Within LDA+U, HCuTlSeO5 in #11 (remark: not the ground state) is found to have a highest spin magnetic moment among all atomic sites of 0.000 μ_B.
A (11-20)-oriented surface of lanthanum iron palladium oxide (La2FePdO6) in #148 (8.5-Å-thick slab) was studied in DFT-HSE06 (remark: not the ground state), where its highest spin magnetic moment among all atomic sites equals 3.559 μ_B.
Within PBEsol+U, MgMnCr4Se8 in I-4m2 is found to have a highest spin magnetic moment among all atomic sites of 4.462 μ_B.
Within r2SCAN+rVV10, NiCu2SiO5 in #12 is found to have a highest spin magnetic moment among all atomic sites of 1.699 μ_B.
A (010)-oriented surface of iron tantalum oxide (FeTa2O6) in #12 (7.5-Å-thick slab) was studied in DFT-PBEsol, where its highest spin magnetic moment among all atomic sites equals 3.463 μ_B.
S at the Br position (S_Br) (site 2 of 2) in iron zirconium bromide (FeZrBr6) in #12 (1-in-24 replacement) was studied in DD-r2SCANH (remark: doubtful: the run may have ended in a false, metastable or unconverged electronic or spin state), where its highest spin magnetic moment among all atomic sites equals 3.719 μ_B.
Within DFT-HSE06, MnO2 in I4/m (remark: not the ground state) is found to have a highest spin magnetic moment among all atomic sites of 2.768 μ_B. Measurements on MnO2 (P42/mnm) find an ordered moment of 2.34 μB (for Mn).
Mg5VO6 in C2/m was studied in DFT-r2SCAN, where its highest spin magnetic moment among all atomic sites equals 2.374 μ_B.
Within AM05, francium osmium fluoride (FrOsF6) in #148 is found to have a highest spin magnetic moment among all atomic sites of 2.160 μ_B.
Hf substituting for Ca in CaF2 in Fm-3m (1 in 8) was studied in DFT-HSE06 (remark: doubtful: two programs disagree under PBEsol), where its highest spin magnetic moment among all atomic sites equals 1.023 μ_B.
Within LDA+U, MnF2 in Pbcn is found to have a highest spin magnetic moment among all atomic sites of 4.658 μ_B. Measurements on MnF2 (rutile, P42/mnm) find an ordered moment of 5 μB (for Mn).
MnTiF6 in Fm-3m was studied in r2SCAN+rVV10, where its highest spin magnetic moment among all atomic sites equals 4.392 μ_B.